Simulation summary

BaAsO3 (space group R3m) was studied in HSE, where its density equals 4.906 g/cm³, its mean distance to the nearest neighbour equals 1.929 Å, its lattice constant a equals 5.671 Å, its lattice constant c equals 18.98 Å and its mean distance from the As site to its 6 nearest neighbours equals 2.207 Å.

Si (space group Ia-3) (+0.5% biaxial strain in the (110) plane) was studied in SCC-DFTB (tight binding) (remark: without LO-TO splitting), where its highest zone-center phonon frequency equals 461 cm-1. Experimentally, unstrained Si (diamond cubic, Fd-3m) has a highest zone-centre phonon of 520 cm⁻¹ (single crystal, micro-Raman).

rhombohedral LiGeP (space group R3m) was studied in GGA-PBEsol (remark: doubtful: the gap is so narrow that the bands may be inverted), where its hole mass (harmonic mean over directions) equals 0.436 m_e.

orthorhombic ordered Sc0.25Ga0.25Al0.5N (space group Pmm2) (under biaxial strain of +2% in the (001) plane) was studied in PET-OMAD-S (machine-learned potential), where its volume equals 11.7 Å³/atom.